Simulation summary

MoNbTe4 (P-6m2), Al substituting for Mo, 1 in 4 / rev-vdW-DF2 / DOS within ~0.4 eV of E_F 0.740 states/eV per atom
MnP-type chromium phosphide (010), thickness t = 9.1 Å / PBEsol (remark: doubtful) / E_vac − E_F 4.57 eV
Be2Mn (P63/mmc) / PET-OMAD-S (machine-learned potential) / V/N 8.2 Å3/atom
zinc-blende silicon carbide (110), 14.0 Å slab, dangling bonds saturated with H / RPBE+D3 / theoretical energy gap 1.69 eV [experimental value: bulk SiC (3C, F-43m): band gap 2.3 eV (indirect)]
CaCu5-type YCu5 (P6/mmm), neutral missing Y atom, 36-atom supercell / optB88-vdW / DOS within ~0.4 eV of E_F 0.497 states/eV per atom
Ag, (10-10) film, about 7 Å thick, with In for the outermost Ag / WC (remark: doubtful) / DOS within ~0.2 eV of E_F 0.296 states/eV per atom
AlBPN (Pmc21) / PBE+D3(BJ) / reciprocal of the direction-averaged inverse hole effective mass 0.374 mₑ
AlGaP2 (P-4m2), Cd dopant on an Al site, sublattice concentration 1/8 / PBEsol (remark: doubtful: it includes the strain energy of another functional's geometry) / substitution energy E_sub 1.89 eV
CdZnPF (11-20) (P-6m2), thickness t = 6.1 Å / revPBE (remark: doubtful: it includes the strain energy of another functional's geometry) / surface energy per unit area 0.16 J/m2
BN (P-6m2), sheet, 1 layer / LDA / energy of cleavage 0.18 J/m2
δ′-dititanium nitride (001) (I41/amd), thickness t = 8.9 Å / PBE / DOS within ~0.2 eV of E_F 0.590 states/eV per atom
In3Al2P5 (11-20) (R3m), thickness t = 4.1 Å / PBEsol (remark: doubtful: it includes the strain energy of another functional's geometry) / surface energy per unit area 0.62 J/m2
LaIrIn5 (P4/mmm) / PBE / cell length a 4.754 Å / unit-cell edge length c 7.677 Å [experimental value: a = 4.69 Å (single crystal, single-crystal X-ray diffraction)]
ZrSnS3Se (P3m1), neutral missing S atom (site 1 of 3), 24-atom supercell, referenced to the pure elements / LDA (remark: doubtful: it includes the strain energy of another functional's geometry) / defect formation enthalpy ΔH_f 1.93 eV
ZrSnS4, film, in (110) orientation,, roughly 8 Å in thickness, a {100} face of the cubic parent, outermost sulfur substituted with selenium / r²SCAN / electron affinity 5.27 eV
ZnB2CSi (Pmn21) / SCAN / theoretical energy gap 0.00 eV
GaVC2 (P63mc) / PBEsol (remark: without LO-TO splitting) / maximum zone-center phonon frequency (no LO-TO splitting) 877 cm^-1
AlB2N3 (010) (Cc), thickness t = 4.0 Å / HSE06@PBE / electron affinity 2.84 eV
indium nitride (InN) / PET-OMAD-S (machine-learned potential) / V/N 15.5 Å3/atom [experimental value: volume 15.39 Å³/atom (diffraction)]
HfZrH4 (C2/m), F dopant on a H site (6-fold site), 25% F-doped / PBE / doped-site bond distance d_avg, averaged over the 6 nearest neighbours 2.576 Å / change in average atomic volume 28.45 %
FeSb2 (Pnnm) / MACE-MPA-0 (machine-learned potential) / V/N 20.2 Å3/atom [experimental value: volume 20.32 Å³/atom (diffraction)]
In2NP (11-20) (R3m), thickness t = 5.7 Å / LDA / ionization energy 5.16 eV
Cu3TeS3Cl (R3m), neutral missing Cu atom, 32-atom supercell, referenced to the pure elements / optB88-vdW (remark: doubtful: it includes the strain energy of another functional's geometry) / defect formation enthalpy ΔH_f 0.53 eV
HfSSe (Cm), 2D form, 1 layer thick / PBEsol / theoretical energy gap 0.79 eV
Nb2AsP (Imm2), (010) surface, 3.4 Å film / PBEsol (remark: doubtful: the gap is so narrow that the bands may be crossed or inverted) / theoretical energy gap 0.06 eV
GeSiO4 (Cmmm), N dopant on an O site (next to 1 Ge and 2 Si), 6.25% N-doped, +1% (001) epitaxial strain ({001} in tetragonal indexing) / PBEsol / net spin magnetization integrated over the cell 1 Bohr magnetons
InGa2AsSb2 (P3m1), Sn dopant on a Sb site (next to 1 Ga and 3 In), sublattice concentration 1/8 / BLYP (remark: doubtful: it includes the strain energy of another functional's geometry) / substitution energy E_sub 0.63 eV
GaAlNAs (11-20) (R3m), thickness t = 3.5 Å / LDA / ionization energy 5.70 eV
PdNiGeSi (Pmn21) / r²SCAN / E_form -0.37 eV per atom
HfTiZr2O8 (Fmm2), Nb dopant on a Zr site, sublattice concentration 1/4 / PBE / net spin magnetization integrated over the cell 1 Bohr magnetons
MoSTe (R3m), 2D form, 2-layer / RPBE (remark: doubtful) / electron affinity 3.16 eV
In2GaP3 (010) (Imm2), thickness t = 12.1 Å / PBEsol / electron affinity 3.95 eV